Formula & Space group & Method & Remark & Computed band gap [eV] & experimental value \\
\hline
RbBa$_{4}$Sb$_{3}$O & I4/mcm & HSE & - & 1.56 & - \\
Zn5In2S8 & P2 & HSE & - & 2.67 & Zn5In2S8 (hexagonal): band gap = 2.84 eV \\
TlNbTeO6 & Ima2 & HSE & - & 4.18 & - \\
Sr$_{2}$Mg$_{2}$Sb$_{3}$ & C2/m & HSE & - & 0.78 & - \\
Na3AlP2 & Ibam & HSE & - & 2.17 & - \\
Sr6N3I2Br & P-3m1 & DD-RSH-CAM with spin-orbit coupling & - & 3.40 & - \\
GeBrF & Pnma & HSE & - & 3.95 & - \\
Sr$_{3}$Fe$_{2}$O$_{5}$ & Immm & HSE & - & 2.15 & - \\
M-LiTa$_{3}$O$_{8}$ & - & HSE & - & 4.98 & - \\
DyICl$_{2}$ & C2/m & HSE & 4f levels left out & 4.40 & - \\
AsTeSe2 & P1 & rev-vdW-DF2 & - & 0.53 & - \\
BaSrZr$_{2}$O$_{6}$ & I4mm & HSE & - & 4.81 & - \\
ScInSe$_{3}$ & Cmc2$_{1}$ & DD-r²SCANH with spin-orbit coupling & - & 1.50 & - \\
ThK$_3$F$_7$ & No. 8 & HSE & - & 8.17 & - \\
CsI$_{2}$F & P4/mmm & HSE & - & 2.12 & - \\
zinc-blende CdS & F-43m & DD-RSH-CAM with spin-orbit coupling & - & 2.68 & band gap = 2.4 eV (sphalerite) \\
Ag$_{2}$CdSiS$_{4}$ & Pc & DD-r²SCANH with spin-orbit coupling & - & 3.02 & Ag2CdSiS4 (Pmn21): band gap = 2.56 eV (powder, diffuse reflectance) \\
La$_{4}$O$_{4}$TeS$_{2}$ & Amm2 & HSE & - & 2.50 & - \\
KAg$_{2}$AsO$_{4}$ & I-42m & HSE & - & 1.80 & - \\
ZnIn$_{2}$SnO$_{6}$ & R3 & r²SCAN+rVV10 & - & 1.88 & - \\
Ca$_{5}$Ta$_{4}$O$_{15}$ & P-3c1 & r²SCANh & - & 4.75 & - \\
Y3Ge4 & Cmcm & r²SCAN+rVV10 & - & 0.00 & - \\
K$_{2}$SrCdP$_{2}$ & Pmc2$_{1}$ & r²SCAN & - & 0.98 & - \\
zirconia & P4$_{2}$/nmc & DD-RSH-CAM with spin-orbit coupling & - & 6.62 & band gap = 5.78 eV (tetragonal, direct) \\